ordered CdS0.2Te0.8 [R3m] was studied in HSE06, where its computed smallest valence-to-conduction band gap at the same k-point equals 1.109 eV. Br5 Cs2 Hf1 I1 [I4mm] was studied in HSE06, where its computed smallest valence-to-conduction band gap at the same k-point equals 3.847 eV. ordered Rb0.5K0.5O [C2/c] was studied in r2SCAN, where its computed smallest valence-to-conduction band gap at the same k-point equals 2.779 eV. Within r2SCAN, I5 In2 K3 [C2/m] is found to have a computed smallest valence-to-conduction band gap at the same k-point of 2.775 eV. Al3 As6 Ga4 P1 [R3m] (-1.5% [0001] uniaxial strain) was studied in rSCAN, where its computed smallest valence-to-conduction band gap at the same k-point equals 1.306 eV. Within MVS, Cu2 Ge1 Mg1 Se4 [I-42m] (+1.5% [001] uniaxial strain) is found to have a computed smallest valence-to-conduction band gap at the same k-point of 0.996 eV. Within r2SCAN50+SOC, SnPbCd2SeTe3 [Pm] is found to have a computed smallest valence-to-conduction band gap at the same k-point of 2.849 eV. ZrSe3 [P21/m] (-1% uniaxial strain along [010]) was studied in GFN1-xTB (tight binding) (remark: doubtful: the gap is so narrow that the bands may be crossed or inverted), where its computed smallest valence-to-conduction band gap at the same k-point equals 0.463 eV. Within HSE06, inverse spinel Mg2SnO4 [Imma] is found to have a computed smallest valence-to-conduction band gap at the same k-point of 4.484 eV. ordered Mg0.25Zn0.75S [P-43m] was studied in evGW0@PBEsol, where its computed smallest valence-to-conduction band gap at the same k-point equals 3.726 eV. As measured, Mg0.25Zn0.75S (alloy, P63mc) has a band gap of 3.95 eV (film, 300 K, optical transmission). Au2AlGaS4 [I-4] (on the lattice of Ag2AlGaS4) was studied in PBEsol, where its computed smallest valence-to-conduction band gap at the same k-point equals 0.271 eV. Within TPSSh, Ag1 P1 Sr2 [R-3m] is found to have a computed smallest valence-to-conduction band gap at the same k-point of 1.127 eV.